{"compound": "ordered Hf0.5Ti0.5O2 (1 0 0) surface", "space_group": "No. 5", "system": "film thickness 4.9 Å", "method": "DFT-PBE", "surface energy per unit area [J m-2]": 0.76}
{"compound": "chalcopyrite MgSiN2", "space_group": "I-42d", "system": "neutral Mg vacancy, 32-atom cell, from the pure elements", "method": "DFT-PBEsol", "formation energy E_f [eV]": 5.92}
{"compound": "InTe", "space_group": "No. 160", "system": "2D sheet, 3L", "method": "r2SCAN+D3(BJ)", "calculated electronic band gap [eV]": 0.99, "measured": "InTe (P63/mmc): band gap = 2.1 eV (film, 1 layer, scanning tunnelling spectroscopy)"}
{"compound": "ordered Hf0.5Zr0.5SiO4", "space_group": "No. 119", "system": "germanium-for-silicon substitution (Ge_Si) (site 1 of 2), 1 out of 6", "method": "DFT-PBEsol", "cell parameter a [Å]": 6.605, "unit-cell parameter c [Å]": 6.020, "avg. dopant–NN distance (4 neighbors) [Å]": 1.732, "volume change per atom [%]": 1.263}
{"compound": "Ge2N2O", "space_group": "Cmc21", "system": "(010) surface, 11.6 Å film", "method": "PBE+D3", "VBM depth below vacuum [eV]": 6.52}
{"compound": "TaNb2W4Al", "space_group": "No. 123", "method": "DFT-r2SCAN", "cell parameter a [Å]": 4.572, "unit-cell parameter c [Å]": 6.354}
{"compound": "MoP", "space_group": "P3m1", "system": "Te substituting for P, 1 in 18", "method": "DFT (LDA)", "DOS within ~0.4 eV of EF [states/eV per atom]": 0.402}
{"compound": "SrHfSbBi (11-20) surface", "space_group": "No. 160", "system": "film thickness 4.3 Å", "method": "DFT-PBEsol", "calculated lowest direct bandgap [eV]": 0.762}
{"compound": "hcp Ag", "space_group": "P63/mmc", "system": "(0001) surface, 12.0 Å film", "method": "DFT-r2SCAN", "remark": "doubtful: it includes the strain energy of another functional's geometry", "surface energy per unit area [J m-2]": 0.93, "measured": "Ag (Fm-3m): mean surface energy = 1.12 J/m² (polycrystal)"}
{"compound": "Au (1 1 0) surface", "space_group": "No. 229", "system": "film thickness 9.3 Å", "method": "PW91", "vacuum work function [eV]": 5.10, "measured": "Au (fcc, Fm-3m): work function = 5.37 eV ((110) face)"}
{"compound": "HfTiZrNbO8", "space_group": "No. 3", "method": "DFT (LDA)", "ΔEf [eV/atom]": -3.53}
{"compound": "NbSiC2", "space_group": "No. 186", "method": "DFT-PBEsol", "ΔEf [eV/atom]": 0.14}